Computed values

Crystal; Symmetry; Case; experimental value; Functional; Remark; Result
fluorite-type SiO2; -; -; SiO2 (P3221): volume 12.54 Å³/atom (diffraction); PBE; -; cell volume per atom 8 Å^3/atom
Zr2W2C3; R3m; +1% biaxial strain parallel to (0001); -; PET-OMat-S (machine-learned potential); -; cell volume per atom 13 Å^3/atom
TaNbN2; P-6m2; -; -; PBEsol; without LO-TO splitting; highest Γ-point phonon frequency 664 cm⁻¹
C14 ZrMn2; P63/mmc; +1.5% uniaxial strain along [11-20]; unstrained ZrMn2 (C14, P63/mmc): a = 5.016 Å (X-ray diffraction); PBEsol; -; "unit-cell edge length a 4.841 Å; unit-cell edge length c 8.075 Å; crystallographic density Dx 8.054 g/cm^3; average nearest-neighbor distance ⟨dNN⟩ 2.538 Å; distance from manganese to the closest atom in its first coordination shell 2.376 Å; largest Mn–ligand distance in the first coordination shell 2.506 Å"
SrPbSn2Se6; P4/mmm; -; -; LAK; -; theoretical electronic band gap 0.0 eV
MgZnO2; P3m1; -1.5% uniaxial strain along [11-20]; -; PBEsol; -; "unit-cell edge length a 3.270 Å; unit-cell edge length c 5.156 Å; crystallographic density Dx 4.278 g/cm^3; average nearest-neighbor distance ⟨dNN⟩ 1.970 Å; distance from zinc to the closest atom in its first coordination shell 1.978 Å; largest Zn–ligand distance in the first coordination shell 1.980 Å"
MnBi2Te4; R-3m; -; ordered moment 4.04 μB (for Mn, 10 K, neutron powder diffraction); LDA; -; highest spin magnetic moment among all atomic sites 4.181 Bohr magnetons
Na3CuI4; P-43m; -; -; r²SCAN; -; cell volume per atom 39 Å^3/atom